DFT results

- ZB Al$_{0.75}$Sc$_{0.25}$N:Be (Be on 6.25% of cation sites, compensating V_N on 2.08% of N sites), zero pressure, one Al$_{33}$Sc$_{12}$Be$_3$N$_{47}$ SQS: r2SCAN+rVV10 (remark: not checked against measurements) lattice constant a 4.465 Å
- rutile TiO$_2$ supercell (8 formula units) with 3 Ga and 3 Ta substituting for Ti atoms, single quasi-random configuration, unstressed, Imm2 (No. 44), undistorted rutile cell axes, a ≤ b: r2SCAN+rVV10 (remark: not checked against measurements) a 4.626 Å, lattice parameter b 4.626 Å, unit-cell edge length c 3.007 Å, volume per f.u. 32.17 Å^3, maximum angular distortion of the unit cell from 90° 0.5 °
- Hf-alloyed SrTiO$_3$ perovskite with 1 Hf on the Ti sublattice per 4 formula units, coherently strained (001) film, biaxial ε$_∥$ = +1%, P1 symmetry, referred to pseudocubic axes with b ≥ a: LDA (remark: not checked against measurements; for one orientation of the dopants) a 3.942 Å, lattice parameter b 3.942 Å, unit-cell edge length c 3.888 Å, volume per f.u. 60.41 Å^3, average M–X–M angle between connected octahedra 164.9 °, maximum angular distortion of the unit cell from 90° 0.2 °
- Rh$_8$Ca$_3$B$_6$ (space group Fmmm), c > b > a: r²SCAN a 5.499 Å, lattice parameter b 9.724 Å, cell parameter along the c axis 17.013 Å [measured: a = 5.5, b = 9.698, c = 17.047 Å (diffraction, on the paper's own axes)]
- aluminum- and fluorine-doped TiO$_2$ anatase (1 Al in place of titanium and 1 F in place of oxygen in 8 formula units), lowest-energy configuration found, zero stress, space group Cm, ideal anatase axes with a ≤ b: LDA (remark: not checked against measurements) a 3.727 Å, lattice parameter b 3.733 Å, unit-cell edge length c 9.432 Å, volume per f.u. 32.80 Å^3, maximum angular distortion of the unit cell from 90° 0.1 °
- polar o-ZrO$_2$ with 3.12% of the cations replaced by Ca and 1.56% of the O sites left vacant as compensation, (111) film, biaxial strain ε = -2%, one quasi-random cation arrangement in a Zr$_{31}$CaO$_{63}$ cell: r2SCAN+rVV10 (remark: not checked against measurements) lattice constant a 5.228 Å, lattice constant b 5.033 Å, cell parameter c 5.072 Å
- L12 Pd3Sn (space group Pm-3m): RPBE a 4.074 Å [measured: a = 3.975 Å]
- cubic zinc-blende AlN with 41.7% of the cations substituted by Gd, zero pressure, one Al$_{28}$Gd$_{20}$N$_{48}$ SQS: r2SCAN+rVV10 (remark: not checked against measurements) lattice constant a 4.738 Å